Computed values

formula  space group  system  theory  result  experimental value
24R-silicon carbide  -  at 16 GPa  PBE  cell parameter a 3.028 Å; c-axis length 59.40 Å; crystal density 3.388 g/cc; mean NN distance 1.854 Å; shortest center-to-vertex distance in the Si coordination polyhedron 1.853 Å; maximum first-shell Si–neighbour separation r_max 1.861 Å  SiC (27R, R3m) at ambient pressure: a = 3.079, c = 67.996 Å (hexagonal axes); SiC (phase not stated) at ambient pressure: density = 3.17 g/cm³ (298 K, synthetic)
HFeSe2  Pnnm  biaxial ε∥ = +4.5%, (100) plane  LDA  cell parameter a 4.956 Å; lattice constant b 6.001 Å; c-axis length 3.740 Å; crystal density 6.414 g/cc; mean NN distance 1.879 Å; shortest center-to-vertex distance in the Se coordination polyhedron 1.705 Å  -
Ca2Fe6P5  I4/mmm  -  PBE  cell parameter a 3.781 Å; c-axis length 25.22 Å  -
MnP-type platinum monogermanide  Pnma  biaxial ε∥ = +2.25%, (001) plane  LDA  cell parameter a 5.828 Å; lattice constant b 3.752 Å; c-axis length 5.900 Å; crystal density 13.78 g/cc; mean NN distance 2.477 Å; shortest center-to-vertex distance in the Pt coordination polyhedron 2.477 Å  PtGe (Pnma): a = 5.732, b = 3.701, c = 6.088 Å (diffraction, on the paper's own axes)
Sr3CaCo2O6  Cm  -  PBE+U  cell parameter a 13.57 Å; lattice constant b 3.789 Å; c-axis length 7.055 Å; β (conventional cell) 105.1 degrees  -
Ca4BiAs  I4mm  -  PBEsol  cell parameter a 4.649 Å; c-axis length 16.30 Å; crystal density 4.187 g/cc; mean NN distance 3.071 Å; shortest center-to-vertex distance in the Ca coordination polyhedron 3.012 Å; maximum first-shell Ca–neighbour separation r_max 3.864 Å  -
Mn2CoNiGe2  P-6m2  -1% biaxial strain in the (0001) plane  PBEsol  cell parameter a 3.985 Å; c-axis length 5.126 Å; crystal density 8.778 g/cc; mean NN distance 2.383 Å; shortest center-to-vertex distance in the Mn coordination polyhedron 2.546 Å; maximum first-shell Mn–neighbour separation r_max 2.638 Å  -
CdMnTe2  Pmmm  -  PBEsol  cell parameter a 4.110 Å; lattice constant b 4.133 Å; c-axis length 5.872 Å; crystal density 7.035 g/cc; mean NN distance 2.914 Å; shortest center-to-vertex distance in the Te coordination polyhedron 2.914 Å  -
α-magnesium hydride  P42/mnm  at 4 GPa  PBE  cell parameter a 4.389 Å; c-axis length 2.972 Å; crystal density 1.527 g/cc; mean NN distance 1.889 Å; shortest center-to-vertex distance in the Mg coordination polyhedron 1.889 Å; maximum first-shell Mg–neighbour separation r_max 1.920 Å  MgH2 (P42/mnm) at ambient pressure: density = 1.4 g/cm³; MgH2 (tetragonal, P42/mnm) at ambient pressure: a = 4.517, c = 3.02 Å
V2HfTa2C5  Immm  -  r2SCAN  cell parameter a 3.105 Å; lattice constant b 4.410 Å; c-axis length 15.44 Å; crystal density 11.03 g/cc; mean NN distance 2.145 Å; shortest center-to-vertex distance in the Ta coordination polyhedron 2.167 Å  -
vacancy-ordered double perovskite Cs2TeCl6  Fm-3m  -  PBEsol  cell parameter a 10.43 Å; crystal density 3.553 g/cc; mean NN distance 2.798 Å; shortest center-to-vertex distance in the Cl coordination polyhedron 2.545 Å; maximum first-shell Cl–neighbour separation r_max 2.545 Å  a = 10.447 Å (cubic, X-ray diffraction), density = 3.51 g/cm³ (cubic)
PtZrSSe3  -  two-dimensional structure  PBEsol  cell parameter a 3.680 Å; lattice constant b 6.023 Å; mean NN distance 2.503 Å; out-of-plane distance between the outermost atoms 3.314 Å; shortest center-to-vertex distance in the Zr coordination polyhedron 2.491 Å; maximum first-shell Zr–neighbour separation r_max 2.778 Å  -